Experiment gives Mo6Co7 (R-3m) at ambient pressure a volume of 12.90 Å³/atom (diffraction). At the EAM (force field) level, μ-Mo6Co7 (at p = 3 GPa) shows a cell volume per atom of 13.4 Å^3/atom.
At the r2SCAN+rVV10 level, Li2ThBi2 intermetallic (#164) (at p = 2 GPa) shows a cell volume per atom of 27.2 Å^3/atom.
Measurements on unstrained Ta2PdS6 (C2/m) find a volume of 19.25 Å³/atom (diffraction). According to rVV10, tantalum palladium sulfide (Ta2PdS6) (#12) ((001) plane strained biaxially by +1.5%) has a cell volume per atom of 20.6 Å^3/atom.
At the CHGNet 0.3.0 (machine-learned potential) level, iron cobalt silicide (FeCoSi) (#62) (at p = 2.5 GPa) shows a cell volume per atom of 10.6 Å^3/atom.